Crystal & Space group & observed & Theory & ⟨ε$_{static}$⟩ & Average polar phonon energy [meV] & Average phonon energy ⟨ħω⟩ [meV] \\
\hline
orthorhombic SrSi$_{2}$O$_{5}$ & Cmce & - & DFT (r2SCAN) & 12.5 & 68 & 60 \\
α-Al2O3 & R-3c & static permittivity 9.8 (α, corundum) & DFT (r2SCAN) & 9.8 & 107 & 63 \\
stannite-type copper zinc germanium sulfide & - & - & DFT (r2SCAN) & 10.5 & 36 & 26 \\
InGa3As4 & P-43m & - & DFT (r2SCAN) & 14.3 & 33 & 21 \\
tetragonal ordered Mg$_{0.75}$Zn$_{0.25}$O & P4/mmm & - & DFT (r2SCAN) & 11.9 & 82 & 46 \\
cubic ordered ZnTe$_{0.125}$Se$_{0.875}$ & F$\bar{4}$3m & - & DFT (r2SCAN) & 9.8 & 30 & 18 \\
α-silver aluminate & - & - & DFT (r2SCAN) & 9.9 & 68 & 49 \\
zinc-blende indium phosphide & - & static permittivity 12.5 (300 K, semi-insulating, microwave transmission interference) & DFT (r2SCAN) & 12.5 & 42 & 26 \\
Sr2BN2F & Pnma & - & DFT (r2SCAN) & 9.8 & 49 & 47 \\
cubic ordered Hg$_{0.125}$Cd$_{0.875}$Te & F$\bar{4}$3m & - & DFT (r2SCAN) & 11.7 & 18 & 12 \\
Mg2SnSiP4 & I-4 & - & DFT (r2SCAN) & 10.5 & 48 & 33 \\
chalcopyrite CdSiSb$_{2}$ & - & - & DFT (r2SCAN) & 16.0 & 19 & 20 \\
tetragonal iron trigallide & P4$_{2}$/mnm & - & DFT (r2SCAN) & 39.5 & 34 & 23 \\
Sr2Hf3O8 & C2/m & - & DFT (r2SCAN) & 13.5 & 68 & 41 \\
α-beryllium oxide & - & static permittivity 6.6 (at 10 GHz) & DFT (r2SCAN) & 7.2 & 136 & 77 \\
MgCdSe2 & P3m1 & - & DFT (r2SCAN) & 8.0 & 31 & 19 \\
tetragonal Cu$_{2}$InBS$_{4}$ & I$\bar{4}$ & - & DFT (r2SCAN) & 10.3 & 36 & 32 \\
zinc-blende CdS & F-43m & CdS (hexagonal, P63mc): static permittivity 8.9 (single crystal) & DFT (r2SCAN) & 9.1 & 36 & 21 \\
cubic scandium nitride & - & ScN (Fm-3m): static permittivity 29.5 (film, spectroscopic ellipsometry) & DFT (r2SCAN) & 40.2 & 84 & 49 \\
La3Cu3Sb4 & I-43d & - & DFT (r2SCAN) & 27.4 & 17 & 15 \\
monoclinic YAl$_{3}$N$_{4}$ & Cm & - & DFT (r2SCAN) & 10.2 & 94 & 56 \\
cubic ordered Cd$_{0.875}$Zn$_{0.125}$Te & F$\bar{4}$3m & - & DFT (r2SCAN) & 10.5 & 21 & 13 \\
sulvanite Cu3NbTe4 & P-43m & - & DFT (r2SCAN) & 9.8 & 17 & 17 \\
Mg2Si & Fm-3m & static permittivity 18.8 & DFT (r2SCAN) & 19.7 & 44 & 29 \\